Simulation summary

With DFT-PBEsol, we obtain for AlGaCu2Se4 (I-4) a theoretical energy band gap of 0.5 eV. Experimentally, CuAl0.5Ga0.5Se2 (alloy) has a band gap of 2.21 eV (single crystal, 10 K, from A exciton series, wavelength-modulated reflectivity).

With DFT-r2SCAN, we obtain for rhombohedral bismuth iron oxide (at 4 GPa) an atomic volume of 12 Å³ per atom. As measured, BiFeO3 (R3c) at ambient pressure has a volume of 12.40 Å³/atom (10 K, diffraction).

With DFT (LDA), we obtain for Al2Co (Cmmm) (remark: without LO-TO splitting) a highest Γ-point phonon frequency of 479 cm⁻¹.

Calculations on monoclinic HfO2 (P21/c) with SevenNet-l3i5 (machine-learned potential) yield a formation energy from the elements of -3.6 eV per atom. Measurements on it find a formation enthalpy of -1117.6 kJ/mol (monoclinic, 298 K, combustion calorimetry).

Calculations on HfTa (I41/amd) with DFT-PBE yield a theoretical energy band gap of 0.0 eV.

Calculations on WTaC (P3m1) with PET-OMat-S (machine-learned potential) yield an elastic stiffness constant C44 of 113.3 GPa, a VRH Poisson's ratio of 0.297, a longitudinal sound velocity v_l (polycrystalline) of 5.279 km/s, a transverse elastic wave velocity in the polycrystal of 2.837 km/s and an elastic Debye temperature θ_D of 398.2 K.

Calculations on Al3InP2As2 (Pmm2) (+0.8% uniaxial deformation along [100]) with MACE-MPA-0 (machine-learned potential) yield an atomic volume of 23 Å³ per atom.

With rVV10, we obtain for MoW3Se8 (P-6m2) an atomic volume of 21 Å³ per atom.

Calculations on chalcopyrite AgInS2 (I-42d) with MACE-MPA-0+D3(BJ) (machine-learned potential) yield an atomic volume of 24 Å³ per atom. As measured, AgInS2 (I-42d) has a volume of 24.16 Å³/atom (diffraction).

With rev-vdW-DF2, we obtain for ZrSSe (P3m1) an atomic volume of 24 Å³ per atom.

Calculations on MnKAs (P4/nmm) with DFT-PBE yield a largest single-site spin moment (m_max) of 4.303 μB. In the lab, MnKAs (P4/nmm) shows an ordered moment of 4.03 μB (powder, for Mn, 14 K, neutron diffraction).

With PET-OMat-S (machine-learned potential), we obtain for Co2Al2WTi (C222_1) a bulk modulus B_0 of 172 GPa.

Calculations on ReMoTe4 (Cm) with DFT (LDA) yield a N(E) within ~0.2 eV of E_F of 0.443 states/eV per atom.

Calculations on FeSi-type RuSi (P213) with PET-OMat-S (machine-learned potential) yield a lowest Γ-point phonon frequency excluding acoustic modes (imaginary reported as negative) of 132.1 cm⁻¹.

Calculations on CdCaAsBr (Pmm2) (at 1 GPa) with GLLB-SC yield a theoretical minimum direct band gap of 2.635 eV.

Calculations on W2Se3S (Cm) ((001) plane strained biaxially by +2.4%) with r2SCAN+D3(BJ) yield an energy relative to the unstrained structure of 17.14 meV per atom and a ⟨σ_∥⟩ (tension positive) of 5.608 GPa.

Calculations on LaNaPI (P4/mmm) (using the NaLaAsI cell parameters) with PBE+D3 yield an elastic stiffness constant C33 of 84.33 GPa, an elastic stiffness constant C44 of 15.94 GPa, a VRH Poisson's ratio of 0.235, a longitudinal sound velocity v_l (polycrystalline) of 4.156 km/s, a transverse elastic wave velocity in the polycrystal of 2.446 km/s and an elastic Debye temperature θ_D of 258.1 K.

With DFT-r2SCAN, we obtain for Sn4Ir (Ccce) (remark: doubtful: it includes the strain energy of another functional's geometry) a formation energy from the elements of -0.2 eV per atom.

Calculations on In3Co (P4_2/mnm) with DFT-PBE yield a N(E) within ~0.4 eV of E_F of 0.425 states/eV per atom.

Calculations on a sheet of platinum(IV) selenide (PtSe2) (biaxial in-plane strain ε = +2%) with RPBE yield an energy relative to the unstrained structure of 8.679 meV per atom and a mean in-plane stress (σ_xx + σ_yy)/2 (negative in compression) of 1.680 N/m.

With DFT-PBEsol, we obtain for Ni3Y (Pm-3m) a net magnetic moment μ of 0.1 μB/atom. When Ni3Y (R-3m) is measured, the saturation moment per atom is 0.03 μB (magnetic measurement).

Calculations on silicon(IV) oxide (SiO2) (C222_1) ((100) plane strained biaxially by -3%) with DFT-PBEsol yield an energy relative to the unstrained structure of 8.520 meV per atom and a ⟨σ_∥⟩ (tension positive) of -2.627 GPa.

Calculations on SnGeTe4 (P-3m1) with rev-vdW-DF2 yield an atomic volume of 30 Å³ per atom.

With PET-OMat-S (machine-learned potential), we obtain for SnZn4GeSi2N8 (P1) ((001) plane strained biaxially by -1%) an atomic volume of 12 Å³ per atom.

Calculations on WMo (R3) (+1% uniaxial strain along [1-100], other dimensions held) with EAM (force field) yield an energy relative to the unstrained structure of 2.269 meV per atom and a stress along the uniaxial loading direction (positive for tension) of 4.381 GPa.

With HSE06@PBE, we obtain for a sheet of SnPbCl4 (uniaxial strain of +4% parallel to the shortest primitive vector, no Poisson relaxation) a theoretical minimum direct band gap of 3.833 eV.

Calculations on SnGe3Se4 (Pm) with DFT (LDA) yield an orientationally averaged effective hole mass (harmonic average) of 0.353 m₀.

Calculations on BiGaN2 (R-3m) with PET-MAD-S 1.6 (machine-learned potential) yield an elastic stiffness constant C44 of 69.25 GPa, a VRH Poisson's ratio of 0.373, a longitudinal sound velocity v_l (polycrystalline) of 4.988 km/s, a transverse elastic wave velocity in the polycrystal of 2.244 km/s and an elastic Debye temperature θ_D of 322.2 K.

Calculations on Ag2CuSn (Pmm2) with PET-OMat-S (machine-learned potential) (remark: without LO-TO splitting) yield a highest Γ-point phonon frequency of 163 cm⁻¹.

With DFT-r2SCAN, we obtain for HgCdS2 (P-4m2) ((001) plane strained biaxially by -2.25%) an energy relative to the unstrained structure of 3.703 meV per atom and a ⟨σ_∥⟩ (tension positive) of -1.031 GPa.

With PBE+D3(BJ), we obtain for GaInTe2 (R3m) a formation energy from the elements of -0.3 eV per atom.

With DFT-PBE, we obtain for Cd2Pb8S5Te5 (Cm) (+2% uniaxial deformation along [100]) (remark: doubtful) an orientationally averaged effective hole mass (harmonic average) of 0.690 m₀.